Calculations on a 2D sheet of monoclinic InSbS (Cm) (1-layer) with HSE12 yield a calculated smallest direct gap of 2.261 eV and a directionally averaged hole effective mass (harmonic mean) of 0.777 m_e.

Calculations on the (100) surface plane of orthorhombic Ca2Pb (dicalcium plumbide) (Pnma) (film thickness 14.7 Å) with HSEsol yield a calculated smallest direct gap of 0.861 eV. Experimentally, bulk Ca2Pb (Pnma) has a band gap of 0.45 eV (approximate).

With hybrid DFT (HSE06), we obtain for the (100) surface plane of tetragonal lead cadmium sulfide (Pb4CdS5) (I4/m) (film thickness 9.2 Å) a calculated smallest direct gap of 2.189 eV.

Calculations on a 2D sheet of monoclinic ordered WSe0.5Te1.5 (P21/m) (1-layer) with rev-vdW-DF2 yield a calculated smallest direct gap of 1.199 eV.

With DFT-PBEsol, we obtain for the tetragonal Li2HgSiSe4(100) surface (I-42m) (film thickness 14.3 Å) a calculated smallest direct gap of 0.909 eV.

With HSE03, we obtain for the rhombohedral BeZn3S2Se2(11-20) surface (R3m) (film thickness 3.8 Å) a calculated smallest direct gap of 3.833 eV.

With hybrid DFT (HSE06), we obtain for the (010) surface of Sn3Si6C (Imm2) (3.9 Å film) a calculated smallest direct gap of 0.213 eV.

Calculations on the (010) surface of GeS2 (Fdd2) (20.7 Å film) with DFT (r2SCAN) yield a calculated smallest direct gap of 2.032 eV.

Calculations on the (100) surface plane of monoclinic lead tin selenide (PbSn4Se5) (C2/m) (film thickness 12.2 Å) with hybrid DFT (HSE06) (remark: doubtful: the cells may differ in a second way, such as a distortion that only some of them made, so their differences needn't come from the stated change) yield a calculated smallest direct gap of 1.289 eV.

With BLYP, we obtain for the (010) surface of Pb2SnS3 (Pmmn) (6.2 Å film) a calculated smallest direct gap of 0.956 eV.

With DFT-PBEsol, we obtain for the (110) surface plane of tetragonal LiAlSe2 (lithium aluminum selenide) (I-42d) (film thickness 8.3 Å) a calculated smallest direct gap of 2.834 eV. Experimentally, bulk LiAlSe2 (Pna21) has a band gap of 3.6 eV (powder, optical band gap).

Calculations on the 2H delafossite silver aluminate(10-10) surface (film thickness 12.5 Å) with AM05 yield a calculated smallest direct gap of 1.976 eV.

With DFT (LDA), we obtain for trigonal ordered MgSe0.5Te0.5 (P3m1) a calculated smallest direct gap of 1.473 eV.

Calculations on orthorhombic PbCd3Se2Te2 (Amm2) with HSEsol yield a calculated smallest direct gap of 1.936 eV.

Calculations on RbTlI2 (R3m) with r2SCAN+SOC yield a calculated smallest direct gap of 2.985 eV.

With HISS+SOC, we obtain for the (010) surface of YAgSnTe3 (P21/m) (8.5 Å film) a calculated smallest direct gap of 1.413 eV.

With HISS, we obtain for the (010) surface of Y4AlCl5 (C2/m) (3.7 Å film) a calculated smallest direct gap of 0.658 eV.

With HISS, we obtain for triclinic In2SiS3 (P-1) a calculated smallest direct gap of 2.561 eV and a directionally averaged hole effective mass (harmonic mean) of 0.531 m_e.

Calculations on Ga3Al2As4Sb (Cm) with DFT (r2SCAN) yield a calculated smallest direct gap of 1.211 eV.

With hybrid DFT (HSE06), we obtain for the tetragonal yttrium fluorosulfide(100) surface (film thickness 3.7 Å) a calculated smallest direct gap of 4.484 eV.

With HISS, we obtain for the (100) surface plane of orthorhombic CdSe (cadmium selenide) (Pmmn) (film thickness 6.5 Å) a calculated smallest direct gap of 2.648 eV. Measurements on bulk CdSe (P63mc) find a band gap of 1.74 eV (300 K).

With hybrid DFT (HSE06), we obtain for a 2D sheet of Ge2Si10H3 (fluorine replacing the outermost hydrogen) a calculated smallest direct gap of 1.641 eV.

Calculations on a 2D sheet of rhombohedral MgTe (magnesium telluride) (R-3m) (1-layer) with r2SCAN+D3(BJ) yield a calculated smallest direct gap of 3.704 eV. Measurements on bulk MgTe (F-43m) find a band gap of 3.6 eV.

With HSE06+D3, we obtain for a 2D sheet of orthorhombic magnesium tin oxide (MgSn2O3) (Pmm2) (2-layer-thick film) a calculated smallest direct gap of 2.231 eV.

With HISS+SOC, we obtain for the rhombohedral In4AlN3P2(11-20) surface (R3m) (film thickness 7.3 Å) a calculated smallest direct gap of 1.687 eV.

With r2SCAN+D3(BJ)-ATM, we obtain for the vacancy-ordered double perovskite rubidium hexabromopalladate(110) surface (film thickness 3.6 Å) a calculated smallest direct gap of 1.321 eV.

Calculations on the (010) surface plane of monoclinic barium silver bismuth selenide (BaAgBiSe3) (P21/m) (film thickness 8.5 Å) with SCAN+rVV10 yield a calculated smallest direct gap of 1.556 eV.

Calculations on the (001) surface plane of monoclinic LaScO3 (lanthanum scandate) (P21/m) (film thickness 12.8 Å) with HISS+SOC yield a calculated smallest direct gap of 5.448 eV. As measured, bulk LaScO3 (Pnma) has a band gap of 6.0 eV (onset of optical conductivity).

With mBEEF, we obtain for the (100) surface of Ga3Al2P5 (Imm2) (7.7 Å film) a calculated smallest direct gap of 1.827 eV.

With DFT-PBEsol, we obtain for the (010) surface plane of orthorhombic CdTe (cadmium telluride) (Pbca) (film thickness 13.8 Å) a calculated smallest direct gap of 1.425 eV. Experiment gives bulk CdTe (zincblende, F-43m) a band gap of 1.56 eV (300 K).

With HSE06+D3, we obtain for monoclinic aluminum selenide (Al2Se5) (C2/m) a calculated smallest direct gap of 2.414 eV.

With hybrid DFT (HSE06), we obtain for tetragonal ordered Hg0.5Zn0.5O (I-42d) a calculated smallest direct gap of 0.285 eV.